{"compound": "HfZrO4", "space_group": "P-4m2", "system": "+3.6% shear strain between [001] and [110]", "method": "LDA", "theoretical minimum direct energy gap [eV]": 4.330}
{"compound": "ordered PbS0.25Se0.75", "space_group": "Pmmm, No. 47", "method": "GGA-PBEsol", "cell volume per atom [Å³/atom]": 27.7}
{"compound": "ordered Cd0.25Zn0.75S0.875Se0.125", "space_group": "P3m1, No. 156", "system": "(0001) biaxial strain, ε = +1.6%", "method": "PET-OMAD-S (machine-learned potential)", "cell volume per atom [Å³/atom]": 21.4}
{"compound": "Cd2 O4 Sn1 Zn1", "space_group": "P3m1, No. 156", "method": "GGA-PBEsol", "electronic DOS in a window of about ±0.2 eV centered on the Fermi energy [states/eV per atom]": 0.132}
{"compound": "zinc-blende InP", "space_group": "F-43m", "system": "+1.5% uniaxial strain along [110]", "method": "PET-MAD-S 1.6 (machine-learned potential)", "cell volume per atom [Å³/atom]": 25.9, "experimental value": "unstrained InP (F-43m): volume = 25.27 Å³/atom (diffraction)"}
{"compound": "hexagonal close-packed Ru", "system": "under 6 GPa pressure", "method": "GGA-PBEsol", "lowest zone-center optical phonon frequency (negative if imaginary) [cm-1]": 201.1}
{"compound": "ordered In0.5Ga0.5N", "space_group": "Pmc2_1, No. 26", "system": "uniaxial strain ε = +0.75% along [010]", "method": "GFN1-xTB (tight binding)", "strain-induced change in total energy [meV atom⁻¹]": 0.270, "uniaxial normal stress (compression negative) [GPa]": 0.782}
{"compound": "HfTiVN3", "space_group": "P3m1", "method": "GGA-PBEsol", "remark": "doubtful: it includes the strain energy of another functional's geometry", "formation energy from the elements [eV/atom]": -1.87}
{"compound": "O4 Si1 Zr1", "space_group": "P2, No. 3", "method": "r²SCAN", "remark": "doubtful", "directional harmonic mean hole mass ⟨1/mh*⟩⁻¹ [m₀]": 2.305}
{"compound": "Ho1 Os2 Sn2", "space_group": "I4/mmm, No. 139", "method": "MACE-MPA-0 (machine-learned potential)", "formation energy from the elements [eV/atom]": 0.03}
{"compound": "anti-K2NiF4-type Ca4As2O", "method": "GGA-PBEsol", "bulk elastic modulus [GPa]": 62}
{"compound": "zincblende ZnSe", "space_group": "F-43m, No. 216", "system": "+2.4% strain along the [110] axis, no transverse cell relaxation", "method": "GGA-PBEsol", "theoretical minimum direct energy gap [eV]": 1.081, "experimental value": "unstrained ZnSe (F-43m): band gap = 2.7 eV (bulk)"}
{"compound": "ordered In0.8Al0.2P0.8As0.2", "space_group": "Cm, No. 8", "method": "PBEsol+D3", "electron band mass [m₀]": 0.07}
{"compound": "ordered LiTa0.5Nb0.5O3", "space_group": "R3, No. 146", "system": "under biaxial strain of +1.6% in the (0001) plane, other dimensions fixed", "method": "LDA", "theoretical minimum direct energy gap [eV]": 3.450}
{"compound": "Hf3NbO8", "space_group": "Amm2", "method": "WC", "remark": "doubtful", "electronic DOS in a window of about ±0.4 eV centered on the Fermi energy [states/eV per atom]": 0.304}
{"compound": "γ-CuCl", "system": "under biaxial strain of +1.5% in the (110) plane, other dimensions fixed", "method": "GGA-PBEsol", "theoretical bandgap [eV]": 0.90, "experimental value": "unstrained CuCl (F-43m): band gap = 3.4 eV (4 K)"}